First-principles data

formula; symmetry; case; method; remark; result; observed
orthorhombic NbTaO₅; Cmcm, orthorhombic; -; PBEsol; doubtful; hole effective mass (harmonic mean over directions) 1.476 m_e; -
tetragonal Al₁₂MoTaTi₂; P4/mmm, tetragonal; -; PET-OMat-S (machine-learned potential); -; "elastic stiffness coefficient c44 90.41 GPa; Poisson's ratio (Voigt–Reuss–Hill average) 0.212; longitudinal sound velocity vl (polycrystalline) 6.978 km/s; S-wave velocity of the polycrystalline material 4.217 km/s; θD^el 554.9 K"; -
ScBN2; P3m1; -; PBEsol; -; E_f -0.83 eV atom⁻¹; -
HfTi3C2N2; Pmm2; -; PET-OMAD-S (machine-learned potential); -; bulk modulus B0 253 GPa; -
cubic perovskite strontium titanium trioxide; -; uniaxial [111] strain of +1.6%, laterally clamped; PBEsol; -; "mean NN distance 2.118 Å; shortest bond length from O to its first coordination sphere 1.958 Å; d_max from O to its first coordination shell 1.958 Å"; -
monoclinic In₂GeSiO₇; Cm, monoclinic; -0.75% (100) biaxial strain; HSE06@PBE; -; computed Eg (direct) 4.013 eV; -
lutetium hafnate pyrochlore; -; -; r2SCAN+rVV10; without LO-TO splitting; highest-frequency Γ mode without LO–TO splitting 817 1/cm; -
HfTaNbC3; P3m1; -2% uniaxial strain along [0001]; rev-vdW-DF2; -; volume 11.3 A^3/atom; -
tetragonal TaCrN₂; P4/mmm, tetragonal; antiferromagnetic order between adjacent (001) planes; PBE; -; "D(E) averaged from about 0.4 eV below to about 0.4 eV above EF 0.508 states/eV per atom; highest spin moment of any atom 2.396 Bohr magnetons; total energy with respect to the ferromagnetically initialized calculation 97.25 meV per Cr atom"; -
rhombohedral Ag (metallic silver); R3̄m, rhombohedral; +1.5% [11̄00] uniaxial strain; LDA; -; volume 16.4 A^3/atom; unstrained Ag (Fm-3m): volume 16.87 Å³/atom (diffraction)
trigonal AlGaN₂; P3m1, trigonal; -; PBEsol; -; E_f -1.02 eV atom⁻¹; -
Pt6InAl; P4/mmm; at 1.5 GPa; PBE; -; D(E) averaged from about 0.2 eV below to about 0.2 eV above EF 0.718 states/eV per atom; -